Computed values

Calculations on TaOs2Al (Fm-3m) with PBEsol (remark: without LO-TO splitting) yield a highest phonon wavenumber at q = 0 (without LO–TO splitting) of 311 cm-1. Calculations on a sheet of zirconium disulfide (+1% equibiaxial in-plane strain) with LDA (remark: without LO-TO splitting) yield a highest phonon wavenumber at q = 0 (without LO–TO splitting) of 341 cm-1. With PBEsol, we obtain for silica (I4_1/amd, tetragonal) (remark: without LO-TO splitting) a highest phonon wavenumber at q = 0 (without LO–TO splitting) of 923 cm-1. When SiO2 (rutile (stishovite), P42/mnm) is measured, the highest zone-centre phonon is 967 cm⁻¹ (Raman scattering). With SevenNet-l3i5 (machine-learned potential), we obtain for Ni2GeSi (Pmn21) (remark: without LO-TO splitting) a highest phonon wavenumber at q = 0 (without LO–TO splitting) of 350 cm-1. Calculations on tetragonal germanium dioxide (+1% [001] uniaxial strain) with PBEsol (remark: without LO-TO splitting) yield a highest phonon wavenumber at q = 0 (without LO–TO splitting) of 816 cm-1. As measured, unstrained GeO2 (rutile, P42/mnm) has a highest zone-centre phonon of 870 cm⁻¹ (B2g Raman). Calculations on Rh2CoNiAl4 (P4/mmm) with PET-OMat-S (machine-learned potential) (remark: without LO-TO splitting) yield a highest phonon wavenumber at q = 0 (without LO–TO splitting) of 416 cm-1. Calculations on Zn6WO8 (Fm-3m) with r2SCAN (remark: without LO-TO splitting) yield a highest phonon wavenumber at q = 0 (without LO–TO splitting) of 592 cm-1. With LDA, we obtain for fluorite-type cobalt disilicide (-1.5% [110] uniaxial strain) (remark: without LO-TO splitting) a highest phonon wavenumber at q = 0 (without LO–TO splitting) of 356 cm-1.